Calculated properties

According to hybrid DFT (HSE06), trigonal trimagnesium diphosphide (space group P-3m1, trigonal) has a theoretical widest gap near the Fermi level of 1.810 eV and a theoretical gap between filled and empty levels of 1.810 eV. In the lab, Mg3P2 (Ia-3) shows a band gap of 1.6 eV (approximate value).
At the HSE06@PBE level, S_Te (site 3 of 5) in monoclinic As2Sb2SeTe5 (space group Cm, monoclinic) (1 of 15 replaced) shows a theoretical widest gap near the Fermi level of 0.727 eV and a theoretical gap between filled and empty levels of 0.727 eV.
At the PBE0 level, In_Zn (next to 4 S) in trigonal CdZnSSe (space group P3m1, trigonal) (dopant: In, 12.5%) shows a theoretical widest gap near the Fermi level of 1.050 eV and a theoretical gap between filled and empty levels of 0.000 eV. Measurements on Cd0.5Zn0.5S0.5Se0.5 (wurtzite, P63mc) find a band gap of 2.43 eV (film, 300 K, optical transmission).
According to HSE06@PBE, a neutral S interstitial in In2Ga2S3Se (space group P3m1) (32-atom cell) has a theoretical widest gap near the Fermi level of 1.553 eV and a theoretical gap between filled and empty levels of 1.553 eV.
At the DFT (PBE) level, Pb_Li in alpha-dilithium oxide (1 of 16 replaced) shows a theoretical widest gap near the Fermi level of 2.103 eV and a theoretical gap between filled and empty levels of 0.000 eV. In the lab, undoped Li2O (Fm-3m) shows an optical gap of 6.6 eV (optical absorption).
According to DFT (r2SCAN), tetragonal ordered Hf0.75Zr0.25O2 (space group I-42m, tetragonal) has a theoretical widest gap near the Fermi level of 5.012 eV and a theoretical gap between filled and empty levels of 5.012 eV.
According to DFT (PBEsol), Cl_O (next to 1 Ti) in macedonite (lead(II) titanate) (dopant: Cl, 8.33%) (remark: doubtful: the moment doesn't fit the electron count, so bands are partly filled on this k-mesh) has a theoretical widest gap near the Fermi level of 1.725 eV and a theoretical gap between filled and empty levels of 0.000 eV.
At the HSE03 level, Br_Cl in rhombohedral calcium dichloride (space group R-3m, rhombohedral) (1 of 32 replaced) shows a theoretical widest gap near the Fermi level of 6.357 eV and a theoretical gap between filled and empty levels of 6.357 eV. When undoped CaCl2 (Pnnm) is measured, the band gap is 10.5 eV (single crystal, XPS and quantum yield).